DFT results

| crystal | space group | system | functional | remark | result | observed |
|---|---|---|---|---|---|---|
| CaSc2HfO6 | P-6m2 | - | hybrid DFT (HSE06) | - | calculated minimum direct energy gap 1.089 eV; median of the energy distribution of optical transitions 8.888 eV | - |
| tetragonal Cu₂HgSnTe₄ | I4̄ | - | hybrid DFT (HSE06) | - | calculated minimum direct energy gap 0.328 eV | - |
| trigonal RbKPb₂Sb₂ | P3m1 | - | r2SCAN+SOC | - | calculated minimum direct energy gap 0.244 eV | - |
| triclinic C₁₆H₂₄Cl₂N₂O₄ | P1̄ | ε_biax = +1% in the (001) plane | vdW-DF-cx | - | calculated minimum direct energy gap 1.599 eV | - |
| hexagonal WMo₃S₂Se₆ | P6̄m2 | - | HSEsol | - | calculated minimum direct energy gap 1.040 eV | - |
| rhombohedral LAO | - | ε_biax = +1% in the (101̄0) plane | hybrid DFT (HSE06) | - | calculated minimum direct energy gap 5.355 eV; strain-induced change in total energy 1.566 meV per atom; mean in-plane stress σ∥ (positive = tensile) 3.147 GPa | unstrained LaAlO3 (R-3c): band gap = 5.6 eV (single crystal, optical measurement) |
| ZrO2 | P42/nmc | +1.5% shear strain between [100] and [001] | hybrid DFT (HSE06) | - | calculated minimum direct energy gap 5.835 eV; strain-induced change in total energy 0.231 meV per atom; shear stress τ 0.446 GPa | ZrO2 (tetragonal, P42/nmc): smallest direct gap = 5.87 eV (film, nanostructure, 5 nm layers in Al2O3 nanolaminate, Al2O3 absorption subtracted, optical transmission and reflection) |
| monoclinic MgSnGeO₅ | C2/c | - | hybrid DFT (HSE06) | - | calculated minimum direct energy gap 3.921 eV | - |
| rhombohedral ordered LaAs₀.₈P₀.₂ | R3̄m | - | hybrid DFT (HSE06) | doubtful: the gap is so narrow that the bands may be crossed or inverted | calculated minimum direct energy gap 0.544 eV | - |
| orthorhombic Al₂GaPAs₂ | Imm2 | - | LDA (VWN) | - | calculated minimum direct energy gap 1.533 eV | - |
| rhombohedral TiSHCl | R3m | ε_biax = -0.8% in the (0001) plane | B1WC | - | calculated minimum direct energy gap 2.510 eV | - |
| monoclinic Pb₃Be₃S₂Se₄ | Cm | uniaxially strained by -0.75% along [010] | TASK | - | calculated minimum direct energy gap 2.557 eV | - |
| tetragonal vanadyl phosphate | P4₂/mbc | +2% [001] uniaxial strain, lateral dimensions fixed | r2SCAN+D3(BJ) | - | calculated minimum direct energy gap 2.045 eV | - |
| rhombohedral Mg₂Hg₂SSe₃ | R3m | uniaxially strained by +1.5% along [11̄00] | hybrid DFT (HSE06) | - | calculated minimum direct energy gap 0.893 eV; strain-induced change in total energy 0.615 meV per atom; longitudinal stress in uniaxial tension (+) or compression (−) 0.716 GPa | - |
| Cd2InVAs4 | I-4 | +1.5% biaxial strain in the (001) plane | HSE03 | doubtful: the k-points may have missed a band edge, or a crossing of bands | calculated minimum direct energy gap 0.836 eV | - |
| SiGe11 | C222 | - | hybrid DFT (HSE06) | - | calculated minimum direct energy gap 1.079 eV | - |
| orthorhombic lithium uranate | Cmmm | - | revPBE0 | doubtful: it relaxed to a cell whose proportions differ from the given one's by over 8% | calculated minimum direct energy gap 4.868 eV; modulus of rigidity (Hill average) 22.83 GPa; polycrystalline Young's modulus (Hill) 58.50 GPa; Poisson's ratio (Voigt–Reuss–Hill average) 0.281; longitudinal wave velocity of the polycrystalline aggregate 3.678 km s⁻¹; transverse wave speed cT in a polycrystalline solid 2.029 km s⁻¹ | - |
| rhombohedral Hf₃Si₃N₈ | R3 | ε_biax = +4.5% in the (0001) plane | AM05 | - | calculated minimum direct energy gap 2.726 eV | - |
| hexagonal CHI₃ | P6₃ | at a pressure of 3 GPa | HSE06+D3 | - | calculated minimum direct energy gap 3.034 eV; harmonic average of the effective mass of holes over crystal directions 0.592 mₑ | - |
| Li3SbS3 | R-3 | +1% biaxial strain in the (0001) plane | DFT-PBEsol | - | calculated minimum direct energy gap 2.053 eV | - |
| orthorhombic Y₃InS₆ | Cmc2₁ | - | optB88-vdW | - | calculated minimum direct energy gap 2.119 eV | - |
| rhombohedral bismuth ferrite | R3c | - | HISS | - | calculated minimum direct energy gap 4.259 eV; maximum site-projected spin moment 4.144 μ_B | ordered moment = 3.8 μB (for Fe, approximate) |
| trigonal RbCdBiBr₆ | P312 | fixed CsCdBiBr₆ cell | hybrid DFT (HSE06) | - | calculated minimum direct energy gap 4.487 eV; modulus of rigidity (Hill average) 3.56 GPa; polycrystalline Young's modulus (Hill) 9.26 GPa; single-crystal elastic constant C11 19.68 GPa; single-crystal elastic constant C12 9.02 GPa; single-crystal elastic constant C13 4.08 GPa | - |
| ZnPtF6 | R-3 | on the lattice of NiPtF6 | B3LYP | - | calculated minimum direct energy gap 4.640 eV | - |